First-principles data

Formula & Symmetry & Case & Functional & Remark & Result & expt. \\
\hline
IrSiGe & Pmn21, orthorhombic & - & r2SCAN & - & formation energy from the elements -0.33 eV per atom & - \\
Ca3SiS & Imma, orthorhombic & - & HISS & - & V/N 28.5 Å³/atom & - \\
MgCdSeS & Pmm2, orthorhombic & ε_biax = -2.25% in the (001) plane & PBEsol & without LO-TO splitting & highest optical phonon frequency at Γ 275 cm⁻¹ & - \\
GaAlSb2 & Pmm2 & - & PET-MAD-S 1.6 (machine-learned potential) & - & θD from the mean sound velocity 254.6 K & - \\
ordered GeS0.5Te0.5 & Cm, monoclinic & - & PBEsol & - & a-axis length 7.136 angstrom; lattice parameter b 3.982 angstrom; unit-cell parameter c 6.801 angstrom; density 5.552 g/cm³; mean distance to the closest neighbouring atom 2.590 angstrom; β (conventional cell) 109.3 deg & - \\
TiIn & Pmma & - & PBEsol & - & average vF 2.261 10⁵ m/s; GH 48.14 GPa; aggregate Young's modulus Y (VRH) 125.1 GPa; VRH Poisson's ratio 0.300; longitudinal acoustic velocity (polycrystalline average) 4.816 km/s; transverse acoustic velocity vT in polycrystalline form 2.576 km/s & - \\
Mg8SeSTe6 & Pm, monoclinic & - & r2SCAN & - & V/N 31.2 Å³/atom & - \\
AgAlSe2O8 & C2/m, monoclinic & - & HSE06 & - & average electron effective mass 0.45 m0 & - \\
Sr2CdSe2F2 & P-4m2, tetragonal & - & PBEsol & - & c33 75.69 GPa; c44 31.41 GPa; VRH Poisson's ratio 0.281; longitudinal acoustic velocity (polycrystalline average) 4.168 km/s; transverse acoustic velocity vT in polycrystalline form 2.299 km/s; θD from the mean sound velocity 273.6 K & - \\
Mo2Cu3Ni & P-6m2, hexagonal & - & r2SCAN & - & incompressibility 199 GPa & - \\
ZrTiS4 & P-1 & - & r2SCAN & - & formation energy from the elements -1.55 eV per atom & - \\
Ra3SrO4 & Cmmm & - & LDA & - & average electron effective mass 0.50 m0 & - \\
Cs4SiGeS6 & Cm, monoclinic & - & HISS & - & calculated energy gap 4.12 eV & - \\
SrNiBr6 & R-3m, rhombohedral & - & PBEsol & - & c33 62.15 GPa; c44 20.68 GPa; VRH Poisson's ratio 0.265; longitudinal acoustic velocity (polycrystalline average) 2.506 km/s; transverse acoustic velocity vT in polycrystalline form 1.417 km/s; θD from the mean sound velocity 154.3 K & - \\
L10 PtMn & - & - & PBEsol+DMFT & - & long-time d-shell moment in the paramagnet (maximum over sites) 3.939 μ_B; largest unscreened (instantaneous) d-shell local moment 4.042 μ_B & - \\
C3BrN & P21/m & at 2 GPa & HSE06+D3 & - & calculated energy gap 4.47 eV & - \\
Co2B & I4/mcm & +1.6% biaxial strain in the (001) plane & PBEsol & - & magnetic moment per atom 0.60 μB per atom & unstrained Co2B (Al2Cu type, I4/mcm): saturation moment per atom = 0.507 μB (bulk magnetic measurements) \\
ZrAu & Cmcm & - & vdW-DF2 & - & V/N 22.2 Å³/atom & - \\
Sr2AgP & R-3m, rhombohedral & - & PBEsol & - & average electron effective mass 0.24 m0 & - \\
ilmenite-type zinc metatitanate & - & +2.25% strain along the [0001] axis, no transverse cell relaxation & B3LYP & - & calculated min. direct gap 5.012 eV & unstrained ZnTiO3 (R-3): band gap = 3.1 eV \\
LaIrGa5 & P4/mmm, tetragonal & - & MACE-MPA-0 (machine-learned potential) & - & V/N 20.1 Å³/atom & - \\
CN & Pnnm, orthorhombic & ε_biax = -1.5% in the (010) plane & HSE06 & - & a-axis length 3.853 angstrom; lattice parameter b 5.306 angstrom; unit-cell parameter c 2.321 angstrom; density 3.641 g/cm³; mean distance to the closest neighbouring atom 1.408 angstrom; min. C–1NN distance 1.408 angstrom & CN (Pnnm): a = 3.935 Å (single crystal, synchrotron single-crystal XRD, on the paper's own axes) \\
Hf2Al & P63/mmc, hexagonal & - & PET-MAD-S 1.6 (machine-learned potential) & - & V/N 19.7 Å³/atom & - \\
Mo3GaC2 & P63/mmc & - & HSE06 & - & formation energy from the elements -0.02 eV per atom & - \\